{"formula": "cubic LiAg3", "sg": "Pm-3m, #221", "xc": "DFT (r2SCAN)", "lowest optical phonon at the zone centre (negative if imaginary) [cm⁻¹]": 104.5}
{"formula": "tetragonal AgZn2GaSe4", "sg": "I-42m, #121", "xc": "DFT (r2SCAN)", "lattice constant a [Å]": 5.824, "lattice constant c [Å]": 11.21, "density [g/cm³]": 5.452, "mean distance to the nearest neighbour [Å]": 2.454, "expt.": "a = 5.724, c = 11.337 Å (polycrystal, powder X-ray diffraction)"}
{"formula": "rhombohedral ordered GaP0.5Sb0.5", "sg": "R3m, #160", "case": "-1.2% biaxial strain in the (0001) plane", "xc": "MACE-MPA-0 (machine-learned potential)", "lowest optical phonon at the zone centre (negative if imaginary) [cm⁻¹]": 37.58}
{"formula": "tetragonal AlB4P4Sb", "sg": "I-4, #82", "xc": "HLE17", "electron effective mass [m_e]": 0.37}
{"formula": "Li2BiAsO6", "sg": "C2", "xc": "DFT (r2SCAN)", "theoretical band gap [eV]": 2.10}
{"formula": "W2SnS3Se3", "sg": "Cm", "xc": "r²SCAN50", "theoretical smallest direct gap [eV]": 2.745}
{"formula": "W2TaVC4", "sg": "R-3m", "xc": "DFT (PBEsol)", "density of states within about 0.2 eV of the Fermi level [states/eV per atom]": 0.467, "shear modulus (Hill average) [GPa]": 208.2, "Young's modulus (Hill average) [GPa]": 523.4, "elastic constant C11 [GPa]": 623.7, "elastic constant C12 [GPa]": 205.4, "elastic constant C13 [GPa]": 250.5}
{"formula": "rhombohedral KSrSCl", "sg": "R3m, #160", "xc": "DFT (r2SCAN)", "remark": "doubtful", "hole mass (harmonic mean over directions) [m_e]": 1.806}